Calculations on a substitutional In impurity at the Ge site in CdGe$_2$I$_6$ (P$\bar{3}$m1) (1 out of 8) with rev-vdW-DF2 (remark: doubtful: the moment doesn't fit the electron count, so bands are partly filled on this k-mesh) yield a total magnetization of the cell of 0.556 μB and a highest spin moment of any atom of 0.155 μB.
Calculations on a neutral O interstitial in Ag (Fm-3m) (27-atom cell) with DFT-r2SCAN yield a greatest distance moved by any host atom of 0.177 Å.
Calculations on rock salt lead sulphide with r2SCAN+rVV10 yield a calculated largest energy gap near the Fermi level of 0.585 eV and a calculated energy separation between the highest filled and lowest empty states of 0.585 eV. In experiments on it, the band gap is 0.41 eV (direct).
Calculations on the (110) face of AgCoCu$_2$ (P4/mmm) (thickness t = 5.7 Å) with DFT-PBE yield a net spin moment of 0.44 μ_B/atom.
Calculations on the (110) face of Heusler GeMnNi$_2$ (Fm$\bar{3}$m) (thickness t = 4.0 Å) with DFT-PBEsol yield a mean nearest-neighbour (NN) spacing of 2.425 Å, a slab thickness between the outermost nuclei of 2.468 Å and a smallest interatomic separation of 2.416 Å.
With r2SCAN+rVV10, we obtain for a substitutional P impurity at the Se site (site 7 of 7) in ordered WSe$_{1.75}$Te$_{0.25}$ (P3m1) (1 out of 21) a cell length a of 3.336 Å, a lattice parameter c of 26.41 Å, an average distance from the dopant site to its 3 nearest neighbors of 2.411 Å and a relative change in volume per atom of -0.595 %.
Calculations on the neutral Al vacancy in AlCo$_2$Fe (Fm$\bar{3}$m) (32-site supercell) with DFT-PBEsol yield a total magnetization of the cell of 37.65 μB and a highest spin moment of any atom of 2.717 μB.
Calculations on Zn substituting for Ga in Ga2Al3P5 (Cm) (1 in 6) with DFT-PBEsol yield a calculated largest energy gap near the Fermi level of 1.370 eV and a calculated energy separation between the highest filled and lowest empty states of 0.000 eV.
Calculations on Cl$_2$CsIPb (P4/mmm) with rSCAN yield a m$_e$* of 0.19 m_e.
With DFT-r2SCAN, we obtain for C substituting for N (site 3 of 5) in TaNb4N5 (Amm2) (10% C) a density of states N(E) averaged over approximately E$_F$ ± 0.4 eV of 0.260 states/eV per atom.
Calculations on ordered BaZn$_{0.75}$Cd$_{0.25}$OSe (Pm) with HSE03 (remark: doubtful: it includes the strain energy of another functional's geometry) yield an excess enthalpy over a mechanical mixture of Pm BaZnOSe and Pm BaCdOSe of 2.587 meV/atom.
Calculations on CCr$_2$NNb$_2$ (P4mm) with DFT (LDA) yield a volume of 10.9 A^3/atom.
Calculations on the neutral N vacancy (next to 3 Si) in Hf$_3$N$_8$Si$_3$ (R3) (pure-element reservoirs, 28-atom supercell) with DFT-r2SCAN (remark: doubtful: it includes the strain energy of another functional's geometry) yield an E$_{form}$ of 5.15 eV.
Calculations on the (001) face of As$_2$CdFeNa$_2$ (P$\bar{4}$m2) (thickness t = 7.2 Å) with DFT-PBEsol yield a mean nearest-neighbour (NN) spacing of 2.779 Å, a slab thickness between the outermost nuclei of 4.978 Å and a smallest interatomic separation of 2.641 Å.
With PET-OMat-S+D3(BJ) (machine-learned potential), we obtain for the (110) face of NaCl-type cesium chloride (thickness t = 12.5 Å) a γ$_{surf}$ of 0.26 J/m2.
With DFT-PBEsol, we obtain for an isolated sheet of Ge$_2$P$_6$Si$_3$Sn an E$_{vac}$ − E$_{VBM}$ of 5.64 eV.
With DFT-PBE, we obtain for the (11-20) surface of WC-type NbN (P-6m2) (11.8 Å film) a density of states N(E) averaged over approximately E$_F$ ± 0.2 eV of 0.428 states/eV per atom.
With PET-OMat-S (machine-learned potential), we obtain for AlBN$_2$ (Pmc2$_1$) a volume of 8.2 A^3/atom.
With DFT (LDA), we obtain for the (001) face of Al$_5$Co$_2$ (C2/m) (thickness t = 17.8 Å) a mean nearest-neighbour (NN) spacing of 2.420 Å, a slab thickness between the outermost nuclei of 17.36 Å and a smallest interatomic separation of 2.381 Å.
With HSE06@PBE, we obtain for the (001) surface of bridgmanite (MgSiO3) (Pnma) (4.8 Å film) a calculated energy band gap of 5.17 eV. When bulk MgSiO3 (enstatite, Pbca) is measured, the band gap is 8.8 eV (300 K, normal-incidence specular reflectance).
Calculations on AlC$_2$V (P3m1) with MACE-MPA-0 (machine-learned potential) yield a softest optical mode frequency at q = 0 (negative if unstable) of 117.5 cm^-1.
Calculations on Fe$_4$Ni (C2/m) with PET-OMat-S (machine-learned potential) yield a bulk elastic modulus of 156 GPa. As measured, Fe0.8Ni0.2 (alloy, ε (hcp), P63/mmc) has a bulk modulus of 171.8 GPa (high-pressure phase, extrapolated to zero pressure, diamond-anvil XRD).
Calculations on the (10$\bar{1}$0) face of wurtzite cadmium telluride (P6$_3$mc) (thickness t = 7.9 Å) with HSE06@PBE yield a calculated energy band gap of 2.11 eV. Experiment gives CdTe (wurtzite, P63mc) a band gap of 1.53 eV (nanostructure, micro-photoluminescence).
Calculations on ordered Ga$_{0.4}$Al$_{0.6}$P$_{0.4}$As$_{0.6}$ (Cm) with PET-OMat-S (machine-learned potential) yield an elastic Debye temperature θ$_D$ of 392.0 K.
With DFT-PBEsol, we obtain for a neutral H interstitial in Mg3B2O6 (Pnnm) (44-atom cell, from the pure elements) an E$_{form}$ of 3.07 eV.
Calculations on Ag3In2BiO6 (C2/m) with HSE06@PBE yield a calculated largest energy gap near the Fermi level of 2.948 eV and a calculated energy separation between the highest filled and lowest empty states of 2.948 eV.
With MACE-MPA-0 (machine-learned potential), we obtain for the neutral Li vacancy in Ga$_4$LiY (P$\bar{6}$m2) (pure-element reservoirs, 36-atom supercell) an E$_{form}$ of 1.14 eV.
With DFT (LDA), we obtain for the (11$\bar{2}$0) face of AlILiP (R3m) (thickness t = 6.3 Å) (remark: doubtful: the cells may differ in a second way, such as a distortion that only some of them made, so their differences needn't come from the stated change) an E$_{vac}$ − E$_{VBM}$ of 5.03 eV.
Calculations on the (010) surface of LiCoF4 (P21/c) (9.6 Å film) with DFT-HSE06 (remark: not the ground state) yield an E$_{vac}$ − E$_{CBM}$ of 6.67 eV.
Calculations on the neutral P vacancy (next to 4 In) in AlIn$_2$P$_3$ (P3m1) (24-site supercell) with DFT-r2SCAN (remark: doubtful: the moment doesn't fit the electron count, so bands are partly filled on this k-mesh) yield a total magnetization of the cell of 0.775 μB and a highest spin moment of any atom of 0.071 μB.
With DFT-PBE, we obtain for magnesium aluminum oxide spinel (Fd$\bar{3}$m) an ε(0) of 8.5. As measured, MgAl2O4 (Fd-3m) has a static permittivity of 8 (spinel, 298 K, at 1 MHz).
With DFT-r2SCAN, we obtain for Si$_4$TaW (C2/m) a cell length a of 8.592 Å, a cell parameter along the b axis of 3.240 Å and a lattice parameter c of 6.485 Å.